1. Mg$_6$Pd$_2$Zn (P$\bar{3}$m1): r2SCAN meta-GGA lattice constant a 4.620 Å, lattice constant c 8.648 Å, density 4.404 g/cm³, mean distance to the nearest neighbour 2.719 Å
2. Ta2Ru3 (Fmmm): r2SCAN meta-GGA lattice constant a 4.474 Å, lattice constant b 4.475 Å, lattice constant c 15.60 Å, density 14.14 g/cm³, mean distance to the nearest neighbour 2.624 Å, mean distance from Ta to its 8 nearest neighbours 2.682 Å
3. MnFe (Pmmn): DFT (PBEsol) lattice constant a 2.445 Å, lattice constant b 3.882 Å, lattice constant c 4.234 Å, density 9.158 g/cm³, mean distance to the nearest neighbour 2.396 Å, mean distance from Fe to its 12 nearest neighbours 2.420 Å
4. sphalerite zinc telluride, ε_[111] = +0.8%, uniaxial: r2SCAN meta-GGA lattice constant a 6.123 Å, density 5.584 g/cm³, mean distance to the nearest neighbour 2.649 Å, shortest distance from Te to its first shell of neighbours 2.649 Å, longest distance from Te to its first shell of neighbours 2.658 Å, mean transverse strain -0.175 %; vs experimental value: unstrained ZnTe (cubic, F-43m): a = 6.103 Å; unstrained ZnTe (zincblende, F-43m): density = 5.6 g/cm³ (300 K)
5. NbPd2 (C2/m): DFT (PBEsol) lattice constant a 4.810 Å, lattice constant b 8.348 Å, lattice constant c 2.806 Å, density 11.09 g/cm³, mean distance to the nearest neighbour 2.777 Å, mean distance from Pd to its 12 nearest neighbours 2.784 Å
6. RbKTl$_2$BrCl$_3$ (Pm): r2SCAN meta-GGA lattice constant a 7.986 Å, lattice constant b 4.601 Å, lattice constant c 8.008 Å, density 4.310 g/cm³, mean distance to the nearest neighbour 3.214 Å, β of the conventional cell 109.6 °
7. NaCl-type tin monoarsenide: DFT (PBEsol) lattice constant a 5.716 Å, density 6.888 g/cm³, mean distance to the nearest neighbour 2.858 Å, shortest distance from As to its first shell of neighbours 2.858 Å, longest distance from As to its first shell of neighbours 2.858 Å; vs experimental value: a = 5.7 Å (rock salt)
8. Cd8S3SeTe4 (P3m1): r2SCAN meta-GGA lattice constant a 4.417 Å, lattice constant c 28.95 Å, density 5.381 g/cm³, mean distance to the nearest neighbour 2.643 Å
9. PdZn$_7$ (Fm$\bar{3}$m): r2SCAN meta-GGA lattice constant a 7.634 Å, density 8.422 g/cm³, mean distance to the nearest neighbour 2.699 Å
10. K2PbSeTe (P21/m): r2SCAN meta-GGA lattice constant a 9.396 Å, lattice constant b 4.578 Å, lattice constant c 9.853 Å, density 3.952 g/cm³, mean distance to the nearest neighbour 2.991 Å, β of the conventional cell 102.7 °
11. Na$_2$Bi$_2$O$_2$SSe (P4mm), ε_[001] = +0.75%, uniaxial: r2SCAN meta-GGA lattice constant a 4.032 Å, lattice constant c 9.465 Å, density 6.550 g/cm³, mean distance to the nearest neighbour 2.538 Å, shortest distance from Na to its first shell of neighbours 2.700 Å, longest distance from Na to its first shell of neighbours 2.851 Å
12. β-zirconium monosilicide (Cmcm), ε_[010] = +1.2%, uniaxial: r2SCAN meta-GGA lattice constant a 3.760 Å, lattice constant b 10.06 Å, lattice constant c 3.752 Å, density 5.581 g/cm³, mean distance to the nearest neighbour 2.593 Å, shortest distance from Zr to its first shell of neighbours 2.742 Å; vs experimental value: ZrSi (Cmcm): a = 3.764, b = 9.917, c = 3.748 Å (diffraction, on the paper's own axes); unstrained ZrSi (phase not stated): density = 5.56 g/cm³ (X-ray)
13. beta-GaSe (P63/mmc): r2SCAN+D3(BJ) lattice constant a 3.754 Å, lattice constant c 16.12 Å, density 5.022 g/cm³, mean distance to the nearest neighbour 2.443 Å, shortest distance from Se to its first shell of neighbours 2.456 Å, longest distance from Se to its first shell of neighbours 2.456 Å; vs experimental value: a = 3.759 Å (β (GaS type), β assignment uncertain), density = 5.03 g/cm³ (hexagonal)
14. CaLaNi$_2$Si$_4$ (Amm2), P = 6 GPa: r2SCAN meta-GGA lattice constant a 3.949 Å, lattice constant b 4.067 Å, lattice constant c 16.46 Å, density 5.134 g/cm³, mean distance to the nearest neighbour 2.475 Å, shortest distance from Si to its first shell of neighbours 2.244 Å
15. HgHfCl$_6$ (R$\bar{3}$): r2SCAN meta-GGA lattice constant a 6.372 Å, lattice constant c 17.54 Å, density 4.781 g/cm³, mean distance to the nearest neighbour 2.486 Å, shortest distance from Cl to its first shell of neighbours 2.458 Å, longest distance from Cl to its first shell of neighbours 2.689 Å
16. Ga3AsSb2 (P3m1), at 6 GPa: r2SCAN meta-GGA lattice constant a 4.112 Å, lattice constant c 10.09 Å, density 5.931 g/cm³, mean distance to the nearest neighbour 2.484 Å, shortest distance from As to its first shell of neighbours 2.396 Å, longest distance from As to its first shell of neighbours 2.477 Å
17. CsErS$_2$ (R$\bar{3}$m), under biaxial strain of +1.2% in the (0001) plane: DFT (PBEsol) lattice constant a 4.087 Å, lattice constant c 23.37 Å, density 5.367 g/cm³, mean distance to the nearest neighbour 2.915 Å, shortest distance from Cs to its first shell of neighbours 3.440 Å, longest distance from Cs to its first shell of neighbours 3.440 Å; vs experimental value: unstrained CsErS2 (R-3m): a = 4.039, c = 24.017 Å
18. LaYMo$_2$N$_6$ (Amm2): r2SCAN meta-GGA lattice constant a 6.162 Å, lattice constant b 3.485 Å, lattice constant c 13.40 Å, density 5.814 g/cm³, mean distance to the nearest neighbour 1.962 Å, shortest distance from Y to its first shell of neighbours 2.424 Å
19. GaAlN$_2$ (Pmn2$_1$), under biaxial strain of -1.5% in the (001) plane: r2SCAN meta-GGA lattice constant a 3.098 Å, lattice constant b 5.368 Å, lattice constant c 5.128 Å, density 4.857 g/cm³, mean distance to the nearest neighbour 1.882 Å, shortest distance from Ga to its first shell of neighbours 1.921 Å
20. ZrIrP (P$\bar{6}$2m): DFT (PBEsol) lattice constant a 6.375 Å, lattice constant c 3.879 Å, density 11.47 g/cm³, mean distance to the nearest neighbour 2.495 Å
21. In$_7$N$_2$P$_4$As (R3m), ε_[11$\bar{2}$0] = -0.75%, uniaxial: r2SCAN meta-GGA lattice constant a 4.016 Å, lattice constant c 69.46 Å, density 5.320 g/cm³, mean distance to the nearest neighbour 2.395 Å, shortest distance from P to its first shell of neighbours 2.499 Å, longest distance from P to its first shell of neighbours 2.551 Å
22. IrSnSe$_4$ (C2/m), under biaxial strain of -0.8% in the (100) plane: r2SCAN+D3(BJ) lattice constant a 11.57 Å, lattice constant b 3.684 Å, lattice constant c 6.593 Å, density 7.579 g/cm³, mean distance to the nearest neighbour 2.514 Å, shortest distance from Sn to its first shell of neighbours 2.683 Å
23. 15R-zinc(II) sulfide (R3m): r2SCAN meta-GGA lattice constant a 3.807 Å, lattice constant c 46.80 Å, density 4.131 g/cm³, mean distance to the nearest neighbour 2.334 Å, shortest distance from S to its first shell of neighbours 2.332 Å, longest distance from S to its first shell of neighbours 2.338 Å; vs experimental value: a = 3.82, c = 46.8 Å (15R, hexagonal axes); ZnS (phase not stated): density = 4.09 g/cm³ (298 K, CVD)
24. LaTiIr$_2$Ga (I$\bar{4}$m2): r2SCAN meta-GGA lattice constant a 4.091 Å, lattice constant c 11.54 Å, density 11.02 g/cm³, mean distance to the nearest neighbour 2.692 Å